| compound | symmetry | theory | result | lab value |
|---|---|---|---|---|
| Cd2Hg2MgTe5 | #8 | HSE06 hybrid DFT | calculated minimum direct band gap 1.16 eV; calculated SOC-corrected band gap 0.88 eV | - |
| PtAgO2 | #10 | r2SCANh | calculated minimum direct band gap 1.74 eV; mass density 10.32 g/cm3; ΔE vs. competing phases -4 meV per atom | - |
| La3CdAlS7 | P63 | HSE06 hybrid DFT | calculated minimum direct band gap 3.44 eV; calculated SOC-corrected band gap 3.33 eV; mass density 4.62 g/cm3; ΔE vs. competing phases 24 meV per atom | - |
| Ba5Ge2N6 | #15 | HSE06 hybrid DFT | calculated minimum direct band gap 2.32 eV; calculated SOC-corrected band gap 2.30 eV; mass density 5.82 g/cm3; ΔE vs. competing phases -8 meV per atom | - |
| Ga10Si2O19 | #36 | HSE06 hybrid DFT | calculated minimum direct band gap 4.16 eV; calculated SOC-corrected band gap 4.11 eV; mass density 4.76 g/cm3; ΔE vs. competing phases 74 meV per atom | - |
| Ba2SiSe2S2 | P21/m | HSE06 hybrid DFT | calculated minimum direct band gap 3.82 eV | - |
| BeGeN2 | Pna21 | HSE06 hybrid DFT | calculated minimum direct band gap 5.06 eV | BeGeN2 (Pmc21): band gap = 4.9 eV (powder, diffuse reflectance) |
| Au2CdF8 | #124 | HSE06 hybrid DFT | calculated minimum direct band gap 3.95 eV | - |
| Ga2Ag2Se3S | #5 | HSE06 hybrid DFT | calculated minimum direct band gap 1.59 eV; mass density 5.35 g/cm3; ΔE vs. competing phases 3 meV per atom | - |
| Mg8Hg3PdS12 | P1 | HSE06 hybrid DFT | calculated minimum direct band gap 1.61 eV | - |
| HgCuAgGeS4 | #82 | HSE06 hybrid DFT | calculated minimum direct band gap 1.32 eV | - |
| CdNaRbO2 | #119 | HSE06 hybrid DFT | calculated minimum direct band gap 2.39 eV | - |